Computed values

[HSE06] MoHfO₄ (#65), at 8 GPa: maximum local spin moment = 1.121 μB
[SevenNet-l3i5 (machine-learned potential)] CoPt₃Cu₃ (#44), +2.25% biaxial strain in the (001) plane: energy difference ΔE with respect to the unstrained lattice = 9.341 meV atom⁻¹, mean in-plane stress σ∥ (positive = tensile) = 5.127 GPa
[PBEsol] chalcopyrite AgGaSe2 (I-42d), +0.8% uniaxial strain along [100]: volume = 24 A^3/atom; vs experiment: unstrained AgGaSe2 (I-42d): volume = 24.26 Å³/atom (diffraction)
[r2SCAN+D3(BJ)] Cd4Se2STe (Pmm2): reciprocal of the direction-averaged inverse hole effective mass = 0.257 m₀
[PET-OMat-S (machine-learned potential)] PtIr₂NiSi₄ (#6) (remark: without LO-TO splitting): highest-frequency Γ mode without LO–TO splitting = 442 cm-1
[vdW-DF-cx] ordered GaTe₀.₂₅Se₀.₇₅ (#156), +2.4% uniaxial strain along [11-20], other dimensions held (remark: doubtful: the gap is so narrow that the bands may be inverted): me* = 0.07 m₀
[PBEsol] SiO2 (P6222), -1.2% biaxial strain in the (10-10) plane: volume = 14 A^3/atom; vs experiment: unstrained SiO2 (P6222): volume = 13.23 Å³/atom (diffraction)
[SevenNet-l3i5 (machine-learned potential)] NiAsO₃ (#161) (remark: not the ground state): volume = 11 A^3/atom
[PBE] germanium selenide, sheet: E_vac − E_VBM = 4.8 eV
[PBE+D3(BJ)] Pb2HgS2Te (P3m1): formation energy per atom = -0.3 eV per atom
[LDA] TiWZn₆ (#123), +3% biaxial strain in the (001) plane: near-Fermi-level density of states (DOS, window half-width ≈ 0.2 eV) = 0.383 states/eV per atom, energy difference ΔE with respect to the unstrained lattice = 15.66 meV atom⁻¹, mean in-plane stress σ∥ (positive = tensile) = 6.168 GPa
[HSE06] NaAuO2 (C2/m): calculated energy gap = 2.9 eV
[LDA (VWN)] FeNi2O4 (Fd-3m), -2.25% biaxial strain in the (001) plane, other dimensions held (remark: doubtful): near-Fermi-level density of states (DOS, window half-width ≈ 0.4 eV) = 0.708 states/eV per atom
[GFN1-xTB (tight binding)] Ga2AlAs3 (P3m1): volume = 23 A^3/atom
[PBE] HfZrTi2O8 (C2/m), -2.25% uniaxial strain along [001], other dimensions held: energy difference ΔE with respect to the unstrained lattice = 5.264 meV atom⁻¹, longitudinal stress in uniaxial tension (+) or compression (−) = -6.074 GPa
[PBE] B₂AlAs₃ (#44): reciprocal of the direction-averaged inverse hole effective mass = 0.240 m₀
[PET-OMat-S (machine-learned potential)] HgZnSe2 (R3m) (remark: without LO-TO splitting): highest-frequency Γ mode without LO–TO splitting = 194 cm-1
[MACE-MPA-0 (machine-learned potential)] CoCl2 (I-42d) (remark: not the ground state): B0 = 7 GPa; vs experiment: CoCl2 (R-3m): bulk modulus = 22.9 GPa
[HSE06@PBE] tin monosulfide, sheet, on the lattice of SnSe: E_vac − E_VBM = 5.1 eV
[PBEsol] ordered Ga₀.₅Al₀.₅P (#156), at 8 GPa (remark: without LO-TO splitting): highest-frequency Γ mode without LO–TO splitting = 488 cm-1
[PBE+D3(BJ)] tungsten triselenide (#130): formation energy per atom = 0.0 eV per atom
[PET-OMAD-S+D3(BJ) (machine-learned potential)] ordered Hf₀.₅Zr₀.₅Cl₄ (#3): modulus of rigidity (Hill average) = 8.13 GPa, Hill Young's modulus EH = 20.37 GPa
[vdW-DF-C09] AgTaP₂ (#166): near-Fermi-level density of states (DOS, window half-width ≈ 0.2 eV) = 0.342 states/eV per atom, mean carrier speed at the Fermi energy = 4.048 10⁵ m/s
[PBE+D3(BJ)] Ti₂Pd₃AlI₂ (#119): a-axis lattice constant = 3.806 Å, c lattice constant = 22.83 Å, density ρ = 6.987 g cm⁻³, mean nearest-neighbour (NN) spacing = 2.729 Å
[PBE+D3(BJ)] W3MoS8 (P-6m2): calculated energy gap = 0.8 eV; vs experiment: Mo0.25W0.75S2 (alloy, P63/mmc): optical gap = 1.9 eV (1 layer, reflectance contrast at room temperature)
[AM05] Co₅Cu₃ (#187), +1.2% biaxial strain in the (0001) plane: near-Fermi-level density of states (DOS, window half-width ≈ 0.2 eV) = 0.856 states/eV per atom, spin polarisation in the vicinity of the Fermi level = -61.11 %, maximum local spin moment = 1.674 μB
[PBE] L12 Pd₃Fe: near-Fermi-level density of states (DOS, window half-width ≈ 0.2 eV) = 0.857 states/eV per atom, mean carrier speed at the Fermi energy = 2.813 10⁵ m/s, spin polarisation in the vicinity of the Fermi level = -50.62 %, modulus of rigidity (Hill average) = 68.16 GPa, Hill Young's modulus EH = 180.4 GPa, C11 = 226.7 GPa; vs experiment: C11 = 206 GPa (L12 ordered (Cu3Au type), 80 K)
[r²SCAN] rock-salt titanium nitride (#225), -0.8% uniaxial strain along [001]: calculated energy gap = 0.0 eV; vs experiment: unstrained TiN (rock-salt (B1), Fm-3m): band gap = 0 eV (a metal, no gap)
[r²SCAN] ZrMoP2 (Imm2), +1.5% uniaxial strain along [001]: calculated energy gap = 0.0 eV
[rSCAN] BaSrNb2O6 (P4/mmm) (remark: doubtful): near-Fermi-level density of states (DOS, window half-width ≈ 0.2 eV) = 0.262 states/eV per atom
[MACE-MPA-0 (machine-learned potential)] Sc₂Al₃B₃N₈ (#6): volume = 10 A^3/atom
[PET-OMat-S (machine-learned potential)] Rb2GeS3 (C2/m): volume = 32 A^3/atom; vs experiment: volume = 30.40 Å³/atom (296 K, diffraction)